Calculated properties

HISS+SOC predicts that Pb3Sn2S2Se3 (space group R3m) (-1.5% (11-20) biaxial strain, out-of-plane dimension fixed) has an energy difference ΔE with respect to the unstrained lattice of 7.576 meV atom⁻¹ and an average in-plane stress (σxx + σyy)/2 (tensile > 0) of -0.182 GPa.

HSE06 predicts that SrCaTi2SnO8 (space group Cm) has a minimum optical phonon frequency ω_min at the Γ point (imaginary modes negative) of 37.52 cm⁻¹.

r²SCAN+D4 gives La3O4Br (space group P4/mmm) a mean clamped-ion dielectric constant of 4.075, a polarization-averaged long-wavelength refractive index of 2.019 and an optical birefringence (extraordinary minus ordinary) of -0.156.

HSE06 gives VZr3Ti2N6 (space group P-3m1) an enthalpy of formation of -1.64 eV per atom.

PET-MAD-S 1.6 (machine-learned potential) gives Ti2WCu6 (space group P6/mmm) an elastic stiffness constant C44 of 32.04 GPa, a Poisson's ratio νH in the Hill approximation of 0.323, an aggregate compressional wave velocity VP of 4.962 km s⁻¹, a transverse acoustic velocity vT in polycrystalline form of 2.539 km s⁻¹ and a Debye temperature (elastic) of 360.4 K.

GGA-PBEsol gives BeHgCdSe3 (space group Imm2) a mean atomic volume of 24.1 Å³/atom.

MACE-MPA-0 (machine-learned potential) predicts that TaAg2Cu3 (space group P4mm) has a mean atomic volume of 15.0 Å³/atom.

r²SCAN predicts that Y2Sb (space group P4/nmm) has an enthalpy of formation of -0.99 eV per atom.

PET-OMAD-S (machine-learned potential) predicts that TaNiGe (space group Pnma) has a mean atomic volume of 13.8 Å³/atom.

HSE06 gives Sn2PbSi5 (space group P-42m) (-2.25% uniaxial strain along [001], other dimensions held) (remark: without LO-TO splitting) a highest phonon wavenumber at q = 0 (without LO–TO splitting) of 448 cm⁻¹.

r²SCAN gives Co2CuAl (space group Fm-3m) (constrained to the Rh2CuAl lattice) a net magnetization of 0.66 μB per atom.

GGA-PBEsol predicts that YRhC2 (space group Amm2) (+2% [010] uniaxial strain) has a D(E) averaged from about 0.2 eV below to about 0.2 eV above EF of 0.210 states/eV per atom, a ⟨vF⟩ of 3.575 10⁵ m/s, an energy difference ΔE with respect to the unstrained lattice of 3.590 meV atom⁻¹ and a stress along the uniaxial loading direction (positive for tension) of 4.446 GPa.

r²SCAN+D3(BJ) gives W3MoS4O4 (space group Pm) (-3% uniaxial deformation along [100], cell otherwise fixed) a mean NN distance of 2.124 Å, a shortest bond length from W to its first coordination sphere of 1.973 Å and a maximum first-shell W–neighbour separation r_max of 2.060 Å.

r²SCAN0 gives SnGeO4 (space group I41md) a calculated band gap Eg of 4.64 eV.

r²SCAN+D3(BJ) gives Mg2GeO4 (space group Cmc2_1) a hole eff. mass (directional harmonic avg.) of 1.765 mₑ.

HSE06 predicts that Ba2AuAs (space group R3m) (remark: doubtful: it includes the strain energy of another functional's geometry) has a relative energy E_rel (reference: Fm-3m structure) of 44.18 meV atom⁻¹.

HSEsol gives FeB2 (space group P6_3/mmc) a D(E) averaged from about 0.2 eV below to about 0.2 eV above EF of 0.168 states/eV per atom.

MACE-MPA-0 (machine-learned potential) gives LaTiPd2 (space group P4/mmm) an incompressibility of 87 GPa.

r²SCAN+SOC predicts that Pd5AgSi (space group P4/mmm) has a D(E) averaged from about 0.2 eV below to about 0.2 eV above EF of 0.369 states/eV per atom.

rev-vdW-DF2 gives 3R-WS2 (space group R3m) (+1% uniaxial strain along [11-20]) a mean atomic volume of 18.1 Å³/atom. In experiments on unstrained WS2 (R3m), the volume is 17.74 Å³/atom (diffraction).

LDA gives Cd2Zn4Se4STe (space group P1) (on the lattice of Mg2Zn4Se4STe) a calculated band gap Eg of 0.99 eV.

r²SCAN predicts that KYLuF7 (space group Amm2) has a crystallographic density Dx of 4.391 g cm⁻³, a mean NN distance of 2.257 Å, an a-axis length of 4.287 Å, a unit-cell edge length b of 6.936 Å, a c-axis length of 11.09 Å and a mean interatomic distance between yttrium and its 7 nearest neighbouring atoms of 2.213 Å.

GGA-PBEsol gives Ba2SrPbS4 (space group P2/m) an incompressibility of 51 GPa.

HSE06 predicts that CdCo3O4 (space group P-4m2) (remark: not the ground state) has an elastic stiffness constant C44 of 51.36 GPa, a max. atomic spin moment ms of 2.614 μ_B, a Poisson's ratio νH in the Hill approximation of 0.392, an aggregate compressional wave velocity VP of 5.584 km s⁻¹, a transverse acoustic velocity vT in polycrystalline form of 2.353 km s⁻¹ and a Debye temperature (elastic) of 336.9 K.